* KNaGa2O4 (space group C2): HSE06 formation energy per atom -1.91 eV per atom
* CuInS2 (space group Cm): HSE06 volume 21.6 Å³/atom; vs observed: CuInS2 (I-42d): volume = 21.20 Å³/atom (diffraction)
* Li2Mg5Ga4Te12 (space group Pc): r2SCAN net magnetization 0.00 μB per atom
* SnS2(010) slab (space group Ibam): r2SCAN+rVV10 specific surface energy 0.13 J/m2
* MgCd8TeS8 (space group P-31m): r2SCAN calculated energy band gap 0.43 eV
* Ba3CaF8 (space group I4/mmm): HSE06 calculated energy band gap 8.51 eV
* CaCdNb2O7 (space group Ima2), (100) surface: PBEsol specific surface energy 1.20 J/m2
* Y2O2(CN2) (space group P-3m1): r2SCAN+rVV10 ρ 4.30 g/cm^3, energy relative to competing phases -65 meV/atom, E_coh per atom 6.97 eV per atom
* Sr3GeN3 (space group R-3): r2SCAN volume 18.9 Å³/atom
* Mn17Ge3As4 (space group P4mm): r2SCAN net magnetization 0.21 μB per atom
* 1T-ZrTe2 (space group P-3m1): r2SCAN+D4 shear modulus G 18 GPa, elastic modulus (E) 44 GPa
* NaAlCr4Te8 (space group F-43m): r2SCAN formation energy per atom -0.53 eV per atom
* Ga3Ti8N6 (space group P-6m2): a learned potential, on a structure that the potential relaxed and DFT didn't equilibrium volume V_0 from ML force field relaxation only (no DFT relaxation) 11.56 Å³/atom, formation energy from a machine-learning potential on its own relaxed structure without DFT relaxation -1.437 eV per atom, ΔE_MLIP vs. competing phases (MLIP-relaxed, not DFT-relaxed) 8 meV/atom
* Lu2InSi2 (space group Pbam): r2SCAN volume 20.5 Å³/atom
* Ac2MgGeO6(10-11) slab (space group R32): r2SCAN ionization potential 5.06 eV
* HfTi2Sn3B2O9N2(11-20) slab (space group P312): r2SCAN specific surface energy 0.97 J/m2
* CsAlW2O8 (space group P-3m1), start: r²SCAN: GW (G₀W₀@r2SCAN) calculated energy band gap 7.52 eV
* LaCuOSe(001) slab (space group P4/nmm): r2SCAN specific surface energy 0.73 J/m2
* UZnAsN (space group R-3m): r2SCAN volume 17.6 Å³/atom
* BaYPt2 (space group Pmmn): r2SCAN ρ 9.82 g/cm^3, energy relative to competing phases 63 meV/atom, E_coh per atom 5.43 eV per atom, D(E_F) 0.53 per eV per atom
* SrCaPb2O6 (space group Pmn21), neutral O monovacancy, at the O-rich extreme: r2SCAN defect formation enthalpy ΔH_f 2.00 eV
* WBS4(001) slab (space group P1): HSE06, as a correction to r2SCAN+rVV10 HSE06-calculated ionization energy (IE) 5.52 eV, EA (HSE06) 3.68 eV
* MoSn15Ge32Si16 (space group P-4): r2SCAN shear modulus G 47 GPa, elastic modulus (E) 114 GPa
* Sr4BeSb2Te2 (space group Pccm): HSE06 calculated energy band gap 0.96 eV